We ran DFT (PBEsol) on CdAuSb (P63mc) and found that its electronic density of states near the Fermi level (within about 0.2 eV) is 0.362 states/eV per atom.
We ran OFR2 on PbMg2SeTe2 (Cm) (remark: doubtful: it includes the strain energy of another functional's geometry) and found that its E_form is -0.77 eV per atom.
We ran r2SCAN meta-GGA on Ba2SrIrSe6 (Fm-3m) and found that its E_form is -1.19 eV per atom.
When CdCoF5 (Immm) (spins alternating (001) planes) is calculated with DFT (PBEsol), the net spin moment is 0.00 μB/atom.
When BaHg4Sb2 (C2/m) is calculated with N12, the electronic density of states near the Fermi level (within about 0.2 eV) is 0.399 states/eV per atom.
We ran HSE06 hybrid DFT on hexagonal titanium diboride and found that its cell volume per atom is 8.4 Å^3/atom. Experimentally, it has a volume of 8.55 Å³/atom (diffraction).
We ran DFT (PBEsol) on PbO2 (plumbic oxide) (Pnma) (+2% uniaxial strain parallel to [010]) and found that its cell volume per atom is 13.5 Å^3/atom. Measurements on unstrained PbO2 (P42/mnm) find a volume of 13.87 Å³/atom (diffraction).
When CaSnS2 (R-3m) is calculated with DFT (PBEsol), the E − E(P4/mmm ordering) is 48.13 meV atom⁻¹.
When Ag3TlTiS4 (P-43m) is calculated with r2SCAN meta-GGA, the calculated smallest direct gap is 2.194 eV.
We ran HSE06+D3(BJ) on InSbSSe2 (P3m1) (+1% uniaxial strain along [11-20]) and found that its calculated band gap is 0.83 eV.
We ran HSE06+D3 on C6F8O4 (P-1) (-3% uniaxial strain along [100]) and found that its calculated smallest direct gap is 4.575 eV.
When FrCsAu6Se4 (C2/m) is calculated with HSE06 hybrid DFT, the a-axis lattice constant is 16.16 Å, the b lattice parameter is 6.452 Å, the c-axis length is 11.53 Å, the crystal density is 7.343 g/cc, the mean distance to the closest neighbouring atom is 2.693 Å and the conventional-cell β is 135.8 degrees.
We ran rVV10 on C34H24Se2 (C2/c) and found that its Hill shear modulus is 6.10 GPa, its Young's modulus E in the Hill approximation is 16.09 GPa and its polycrystalline Poisson's ratio ν (Hill average) is 0.318.
We ran HSE06 hybrid DFT on Mg4CdZnS6 (P2/m) and found that its shortest Mg nearest-neighbour distance is 2.574 Å and its longest Mg–X distance (X = first-shell neighbor) is 2.637 Å.
We ran rigid-ion Morse (force field) on LiAlSiGeO6 (P2) (-0.5% isotropic strain within the (010) plane) and found that its cell volume per atom is 13.9 Å^3/atom.
When PtS2F2 (C2/m) (at 4.5 GPa) is calculated with r2SCAN+rVV10, the cell volume per atom is 16.5 Å^3/atom.